Y3Ga5O12 (Ia-3d): theory against experiment

### Density
| source | value | notes |
|---|---|---|
| lab | 5.73 g/cm³ | garnet |
| r2SCAN | 5.79 g/cm³ | calculated |
| r²SCANh | 5.83 g/cm³ | calculated |
| HSE06 | 5.79 g/cm³ | calculated |
| r²SCAN0 | 5.89 g/cm³ | calculated |
| PBEsol | 5.82 g/cm³ | calculated |

### Young's modulus
| source | value | notes |
|---|---|---|
| lab | 235 GPa | garnet, single crystal, average from measured elastic constants, Brillouin scattering |
| PBEsol | 217 GPa | calculated |
| RPBE | 193 GPa | calculated |
| optB86b-vdW | 214 GPa | calculated |
| PBE+D3 | 211 GPa | calculated |
| PBE | 204 GPa | calculated |
| r2SCAN | 230 GPa | calculated |
| BEEF-vdW | 204 GPa | calculated |
| B3LYP | 224 GPa | calculated |
| LDA | 231 GPa | calculated |
| PBE0 | 232 GPa | calculated |
| HSEsol | 242 GPa | calculated |
| HSE06 | 232 GPa | calculated |
| BLYP | 199 GPa | calculated |
| r²SCAN+D3 | 234 GPa | calculated |

### Static dielectric constant
| source | value | notes |
|---|---|---|
| lab | 12.6 | garnet |
| lab | 11.56 | ceramic, sintered at 1500 C |
| r²SCANh | 12.1 | calculated |
| BLYP | 15.1 | calculated |
| B3LYP | 13.3 | calculated |
| PBE0 | 12.5 | calculated |
| r²SCAN+D4 | 12.3 | calculated |
| r²SCAN+rVV10 | 12.2 | calculated |
| r2SCAN | 12.5 | calculated |
| HSE06 | 12.6 | calculated |
| HSEsol | 12 | calculated |
| PBEsol | 13.3 | calculated |
| RPBE | 15.6 | calculated |
| LDA | 12.6 | calculated |
| PBE | 14.3 | calculated |
| HSE06+D3 | 11.9 | calculated |

### C44
| source | value | notes |
|---|---|---|
| lab | 95.5 GPa | garnet |
| lab | 95.52 GPa | garnet, single crystal |
| PBE0 | 95.4 GPa | calculated |
| vdW-DF-cx | 87.6 GPa | calculated |
| BLYP | 83.9 GPa | calculated |
| revTPSS | 85.3 GPa | calculated |
| HSE06 | 95.3 GPa | calculated |
| optB86b-vdW | 87.2 GPa | calculated |
| LDA | 92.8 GPa | calculated |
| rev-vdW-DF2 | 87.1 GPa | calculated |
| MS2 | 89.2 GPa | calculated |
| r²SCAN+D4 | 94.8 GPa | calculated |
| PBEsol | 88.19 GPa | calculated |
| HSEsol | 97.9 GPa | calculated |
| r2SCAN | 93.9 GPa | calculated |
| PBE | 84.8 GPa | calculated |

### Bulk modulus
| source | value | notes |
|---|---|---|
| lab | 175 GPa | garnet, single crystal, from measured elastic constants, Brillouin scattering |
| PBE0 | 174 GPa | calculated |
| LAK | 170 GPa | calculated |
| r²SCAN+rVV10 | 180 GPa | calculated |
| r²SCAN+D3 | 179 GPa | calculated |
| r2SCAN | 176 GPa | calculated |
| RPBE | 141 GPa | calculated |
| PBEsol | 169 GPa | calculated |
| B3LYP | 164 GPa | calculated |
| PET-OMat, Reuss's bound at 300 K, on a structure that the potential relaxed and DFT didn't | 146 GPa | calculated |
| r²SCAN+D4 | 179 GPa | calculated |
| HSE06 | 173 GPa | calculated |
| r²SCANh | 181 GPa | calculated |
| PBE | 154 GPa | calculated |
| optB86b-vdW | 165 GPa | calculated |

### Lattice constant a
| source | value | notes |
|---|---|---|
| lab | 12.29 Å | garnet, single crystal |
| lab | 12.277 Å | cubic |
| PBE | 12.41 Å | calculated |
| r2SCAN | 12.28 Å | calculated |
| PBE0 | 12.27 Å | calculated |
| HSE06+D3 | 12.19 Å | calculated |
| HSE06 | 12.28 Å | calculated |
| vdW-DF2 | 12.61 Å | calculated |
| rVV10 | 12.46 Å | calculated |
| LDA | 12.14 Å | calculated |
| PBEsol | 12.26 Å | calculated |
| revTPSS | 12.35 Å | calculated |
| revPBE+D3 | 12.34 Å | calculated |
| SCAN | 12.28 Å | calculated |
| MS2 | 12.3 Å | calculated |
| BEEF-vdW | 12.46 Å | calculated |

### Lattice thermal conductivity at 300 K
| source | value | notes |
|---|---|---|
| lab | 9 W/(m K) | thermal conductivity, 300 K |
| Boltzmann equation in PET-MAD, on a structure that the potential relaxed and DFT didn't, by the Boltzmann equation in a learned potential | 9.46 W/(m K) | calculated |

### C12
| source | value | notes |
|---|---|---|
| lab | 117.3 GPa | garnet, single crystal, 300 K |
| lab | 116 GPa | single crystal |
| lab | 117 GPa | garnet |
| B3LYP | 110 GPa | calculated |
| LDA | 128 GPa | calculated |
| revTPSS | 114 GPa | calculated |
| PBE | 105 GPa | calculated |
| HSE06 | 117 GPa | calculated |
| PBE0 | 118 GPa | calculated |
| r2SCAN | 119 GPa | calculated |
| r²SCAN+D4 | 122 GPa | calculated |
| BLYP | 96.8 GPa | calculated |
| HSE06+D3 | 124 GPa | calculated |
| r²SCAN+rVV10 | 123 GPa | calculated |
| MS2 | 119 GPa | calculated |
| PBEsol | 116.7 GPa | calculated |
| vdW-DF-cx | 116 GPa | calculated |

### Band gap
| source | value | notes |
|---|---|---|
| lab | 6.6 eV | garnet, 298 K |
| lab | 5.93 eV | optical gap, 8 K, host exciton peak |
| mTASK, on the r²SCAN structure | 5.60 eV | calculated |
| HSE06 | 5.35 eV | calculated |
| PBE+D3 | 3.51 eV | calculated |
| G0W0@HSE06, on the r²SCAN structure | 6.51 eV | calculated |
| TASK, on the r²SCAN structure | 5.38 eV | calculated |
| PBEsol | 3.52 eV | calculated |
| mBJ | 5.76 eV | calculated |
| LDA | 3.51 eV | calculated |
| an optimally tuned hybrid with spin-orbit coupling | 6.24 eV | calculated |
| vdW-DF-cx | 3.53 eV | calculated |
| r2SCAN | 4.27 eV | calculated |
| PBE0 | 6.08 eV | calculated |
| GLLB-SC, on the r²SCAN structure | 6.31 eV | calculated |
| r²SCANh, on the r²SCAN structure | 5.15 eV | calculated |

### Poisson's ratio
| source | value | notes |
|---|---|---|
| lab | 0.28 | garnet, single crystal, average from measured elastic constants, Brillouin scattering |
| revTPSS | 0.288 | calculated |
| r2SCAN | 0.281 | calculated |
| revPBE | 0.273 | calculated |
| PBEsol | 0.286 | calculated |
| MS2 | 0.287 | calculated |
| PBE+D3 | 0.282 | calculated |
| PBE | 0.278 | calculated |
| PBE0 | 0.278 | calculated |
| HSE06 | 0.277 | calculated |
| rev-vdW-DF2 | 0.282 | calculated |
| vdW-DF-cx | 0.286 | calculated |
| B3LYP | 0.271 | calculated |
| r²SCANh | 0.28 | calculated |
| LDA | 0.291 | calculated |